Computed values

TaTi2S4Se2 (space group P3m1), on the lattice of TaHf2S4Se2 by r2SCAN+D3(BJ) -> electronic DOS in a window of about ±0.2 eV centered on the Fermi energy 0.619 states/eV per atom
monoclinic Ru4Rh3Co (space group Pm), +1.6% biaxial strain in (001), no Poisson relaxation by DFT-r2SCAN -> electronic DOS in a window of about ±0.2 eV centered on the Fermi energy 1.013 states/eV per atom, spin polarisation near the Fermi level 6.24 %, largest on-site spin moment 2.035 Bohr magnetons
LaCoSi2 (space group Cmcm) by OFR2 -> electronic DOS in a window of about ±0.2 eV centered on the Fermi energy 0.597 states/eV per atom
hexagonal HfSi (space group P6_3/mmc) by DFT-HSE06 -> electronic DOS in a window of about ±0.2 eV centered on the Fermi energy 0.116 states/eV per atom
Pd3Co (space group P63/mmc), +1.5% biaxial strain in the (0001) plane, other dimensions held by DFT (LDA) -> electronic DOS in a window of about ±0.2 eV centered on the Fermi energy 1.482 states/eV per atom, spin polarisation near the Fermi level -74.70 %, largest on-site spin moment 2.130 Bohr magnetons [observed: unstrained Pd3Co (alloy, Fm-3m): ordered moment = 2 μB (for Co, neutron diffuse scattering)]
rhombohedral YPd4Cu2Si (space group R-3m), +1.5% (0001) biaxial strain by DFT-r2SCAN -> electronic DOS in a window of about ±0.2 eV centered on the Fermi energy 0.450 states/eV per atom, average in-plane stress (tensile positive) 3.180 GPa
tetragonal Hg2Cd2S3Te (space group P4mm) by PBEsol+D3(BJ) -> electronic DOS in a window of about ±0.2 eV centered on the Fermi energy 0.171 states/eV per atom
orthorhombic Au2Ag6P (space group Immm) by BEEF-vdW -> electronic DOS in a window of about ±0.2 eV centered on the Fermi energy 0.333 states/eV per atom
tetragonal MnCu4Hg5 (space group P4/mmm) by DFT (LDA) -> electronic DOS in a window of about ±0.2 eV centered on the Fermi energy 0.398 states/eV per atom, largest on-site spin moment 3.259 Bohr magnetons
hexagonal CoGa2Al6 (space group P-62m) by r2SCAN+rVV10 -> electronic DOS in a window of about ±0.2 eV centered on the Fermi energy 0.281 states/eV per atom
orthorhombic SrNi2O3 (space group Cmmm) by LAK -> electronic DOS in a window of about ±0.2 eV centered on the Fermi energy 0.299 states/eV per atom, largest on-site spin moment 0.016 Bohr magnetons
Na3FeO4 (space group I4/mmm) by DFT-PBEsol (remark: not the ground state) -> electronic DOS in a window of about ±0.2 eV centered on the Fermi energy 0.308 states/eV per atom, spin polarisation near the Fermi level -19.57 %, largest on-site spin moment 2.871 Bohr magnetons